triclinic C12H36Cl12O6S6Tc3 (P-1), 3 GPa; r2SCAN0; magnetic moment per atom 0.1 μB per atom
triclinic C10H8Br2Cl2N2Pt (P-1); rVV10; mean atomic volume 13 Å^3/atom [observed: volume = 13.07 Å³/atom (150 K, diffraction)]
trigonal ordered Zr0.75Ti0.25As (P3m1); HSE12; DOS near EF (about ±0.2 eV) 0.254 states/eV per atom
1T-vanadium(IV) sulfide, 6 GPa; SCAN+rVV10; mean atomic volume 15 Å^3/atom
hexagonal BaAl2O4 (barium aluminum oxide) (P6322), under uniaxial strain of +2.4% in the [0001] direction; HSE06; calculated minimum direct energy gap 5.754 eV; strain energy Es 5.128 meV per atom; σ_uniaxial (tensile > 0) 4.726 GPa [observed: BaAl2O4 (P63): optical gap = 6.5 eV (roughly, at 10 K, by ultraviolet excitation spectroscopy, on a powder)]
MoAs2 (Cmc21), +1% biaxial strain in the (001) plane; r2SCAN; longest As–X distance (X = first-shell neighbor) 2.637 Å; out-of-plane strain ε⊥ for the (001) orientation -0.710 %
tetragonal ZrVCu2Ga4 (P4mm); PET-OMat-S (machine-learned potential) (remark: without LO-TO splitting); maximum zone-center phonon frequency (no LO-TO splitting) 248 cm-1
tetragonal TaW4Cr4 (I4/mmm), (001) in-plane biaxial strain of -2%; PBEsol; calculated band gap Eg 0.0 eV
IrSn2 (Fm-3m); PBEsol; DOS near EF (about ±0.2 eV) 0.452 states/eV per atom; average band velocity magnitude at EF 7.379 10⁵ m/s; shear modulus (VRH average) 36.51 GPa; isotropic Young's modulus in the Voigt–Reuss–Hill (VRH) scheme 100.0 GPa; c11 183.1 GPa; c12 101.4 GPa
K2NiF4-type Ca2GeO4 (I4/mmm); HSE06+BSE; reflectivity at 589 nm 11.42 %; refractive index at a wavelength of 589 nm 2.021
cubic Fe3Al (triiron aluminide) (Fm-3m), under uniaxial strain of +1.5% in the [110] direction; PBEsol; DOS near EF (about ±0.2 eV) 0.893 states/eV per atom; average band velocity magnitude at EF 2.414 10⁵ m/s; spin polarisation near the Fermi level -38.72 %; largest local magnetic moment (spin contribution) 2.318 μ_B; E_MCA (positive: easy axis, negative: easy plane) 0.014 meV per atom; uniaxial magnetocrystalline anisotropy constant Ku (positive for easy axis) 0.196 MJ/m³ [observed: unstrained Fe3Al (DO3, Fm-3m): ordered moment = 2.18 μB (for Fe, 300 K, Fe_II site, spin moment, corrected to perfect atomic order); unstrained Fe3Al (Fe3Al-type ordered, Fm-3m): magnetic anisotropy constant = -0.019 MJ/m³ (80 K, K1, annealed, ordered)]
CdHgZn2Te4 (Pm), Pm order with 46% unlike pairs; r2SCAN; mean atomic volume 32 Å^3/atom